Computed values

We ran r2SCAN meta-GGA on Zr2CO [R-3m] and found that its mass density is 6.90 g/cm^3, its energy above the convex hull of competing phases is 27 meV/atom, its cohesive energy of the solid is 7.43 eV atom⁻¹ and its DOS at the Fermi level is 0.26 per eV per atom.
When the (111) facet of W2Al3Si [No. 20] is calculated with r2SCAN meta-GGA, the E_surf is 2.06 J m⁻².
We ran r2SCAN meta-GGA on the (11-1) facet of monoclinic ZrO2 [No. 14] (remark: with the H2O split) and found that its H2O adsorption energy (ΔE_ads) at a cationic metal or metalloid center is -1.38 eV and its adsorption energy difference (H2O minus NH3) at a metal or metalloid cation site is -0.25 eV.
When the (331) facet of MgCu2-type HfMo2 is calculated with r2SCAN meta-GGA, the workfunction is 3.77 eV.
We ran DD-r2SCANH with spin-orbit coupling on K2NaY2(AsO4)3 [No. 142] and found that its theoretical band-gap energy is 7.43 eV.
We ran r2SCAN+U ΔSCF, scaled to measurement on Y2Si3O3N4 melilite and found that its predicted lowest Ce³⁺ 4f → 5d excitation energy is 2.82 eV.
When La2MgO4 [No. 129] (ion: O, by: vacancy, directions: 1) is calculated with a learned potential (on structures that it relaxed and DFT didn't), the E_m(V_O) along the lowest-barrier path (MLIP) is 0.67 eV.
When the (100) facet of Yb3InO [No. 221] is calculated with r2SCAN meta-GGA, the adsorption energy of intact N2 (r²SCAN) is -1.40 eV.
As measured, Al2O3 (phase not stated) has a mean surface energy of 0.905 J/m² (polycrystal). We ran r2SCAN meta-GGA on the (001) facet of Al2O3 [No. 15] (remark: may be polar) and found that its E_surf is 1.62 J m⁻².
When In31Bi29O [Cm] is calculated with r2SCAN+rVV10, the average volume per atom is 30.2 Å³ per atom.
We ran r2SCAN meta-GGA on NaTl9Te6 [I4/m] and found that its average volume per atom is 32.5 Å³ per atom.
When Ag2GeS3 (Cmc21) is measured, the volume is 22.06 Å³/atom (diffraction). We ran r2SCAN+rVV10 on Ag2GeS3 [No. 58] and found that its average volume per atom is 21.6 Å³ per atom.